First-principles data

Q: What does GFN1-xTB (tight binding) give for orthorhombic Al3GaInP5 [Imm2, #44] (biaxially strained by -2.4% in the (010) plane)?
A: The atomic volume is 21.9 Å^3/atom.

Q: What does PBE0@PBE give for a free-standing 2D crystal of PtTe2?
A: The IP is 5.37 eV.

Q: What does MS2 give for monoclinic NiCoGeSi [P2_1, #4]?
A: The density of states at the Fermi energy is 0.464 states/eV per atom.

Q: What does rev-vdW-DF2 give for trigonal CdGe2SnTe5 [P3m1, #156]?
A: The density is 6.520 g/cm³, the mean nearest-neighbour (NN) spacing is 2.947 Å, the unit cell dimension a is 4.276 Å, the c is 16.31 Å and the ⟨dNN⟩ (Cd site, 6-fold coordination) is 3.005 Å.

Task: estimate the PBEsol result for monoclinic SrC2N2Se2 [C2/c, #15] (ε_[001] = -3.6%, uniaxial).
Answer: longest center-to-vertex distance in the C coordination polyhedron 1.188 Å and mean transverse normal strain 0.801 %

Task: estimate the MACE-MPA-0 (machine-learned potential) result for rhombohedral TiKS2 [R-3m, #166].
Answer: atomic volume 21.0 Å^3/atom

Task: estimate the PBEsol result for monoclinic Co4GeSi3 [P2_1, #4].
Answer: formation energy -0.61 eV atom⁻¹

In experiments on Mg2Si (Fm-3m), the Poisson's ratio is 0.18 and the Debye temperature is 578 K (from elastic constants, from measured elastic constants).
Task: estimate the PBE result for cubic Mg2Si [Fm-3m, #225].
Answer: VRH Poisson's ratio 0.173, longitudinal wave velocity of the polycrystalline aggregate 7.639 km/s, vt (polycrystal) 4.804 km/s and elastic Debye temperature θD 566.8 K

Task: estimate the PBEsol result for cubic TaPbSbO6 [F-43m, #216].
Answer: density 8.179 g/cm³, mean nearest-neighbour (NN) spacing 2.063 Å, unit cell dimension a 7.895 Å and ⟨dNN⟩ (Pb site, 12-fold coordination) 2.791 Å

Task: estimate the PBEsol result for rhombohedral Al2Li3 [R-3m, #166] (+3% biaxial strain parallel to (0001), zero out-of-plane strain).
Answer: calculated energy gap 0.00 eV

Task: estimate the PET-OMAD-S (machine-learned potential) result for Si2As3PO14 [P1] (+2% biaxial strain in the (001) plane).
Answer: strain-induced change in total energy 7.362 meV/atom and mean in-plane stress (negative in compression) 5.494 GPa

Task: estimate the SevenNet-l3i5 (machine-learned potential) result for tetragonal Ga2Zn2Sr [P4/nmm, #129].
Answer: VRH shear modulus G 15.63 GPa, isotropic Young's modulus in the Voigt–Reuss–Hill (VRH) scheme 42.45 GPa, elastic modulus C11 69.37 GPa, elastic modulus C12 32.28 GPa, elastic modulus C13 41.79 GPa and elastic modulus C33 81.23 GPa